First-principles data

Crystal & Symmetry & Case & Functional & Remark & Highest Γ-point phonon frequency [cm⁻¹] & measured \\
\hline
orthorhombic Pd$_3$NbTa & #63 & - & GGA-PBEsol & without LO-TO splitting & 233 & - \\
rhombohedral CuGeAsTe & #160 & - & r²SCAN & without LO-TO splitting & 246 & - \\
monoclinic ZnMg$_2$O$_3$ & #9 & +1.2% equibiaxial strain in (001) & GGA-PBEsol & without LO-TO splitting & 530 & - \\
hexagonal Ga$_2$FeSi & #194 & -3.6% equibiaxial strain in (0001) & HISS & without LO-TO splitting & 479 & - \\
AuCd-type IrMo & - & -1% strain applied along the [001] axis & MACE-MPA-0 (machine-learned potential) & without LO-TO splitting & 196 & - \\
wurtzite MgTe & P63mc & +1.5% biaxial strain in the (0001) plane, other dimensions held & r²SCAN & without LO-TO splitting & 258 & - \\
Li3POSe3 & Cm & - & GGA-PBEsol & without LO-TO splitting & 892 & - \\
SrIrZn2 & R3m & - & HSE12s & without LO-TO splitting & 223 & - \\
ScRhIr2 & P4/mmm & - & optB88-vdW & without LO-TO splitting & 242 & - \\
1T-PtS2 & P-3m1 & - & MACE-MPA-0+D3(BJ) (machine-learned potential) & without LO-TO splitting & 325 & PtS2 (P-3m1): highest zone-centre phonon = 343 cm⁻¹ (film, Raman) \\
trigonal PtVS$_2$Se$_2$ & #156 & - & rVV10 & without LO-TO splitting & 311 & - \\
orthorhombic Au$_5$Ru & #65 & - & r²SCAN & without LO-TO splitting & 159 & - \\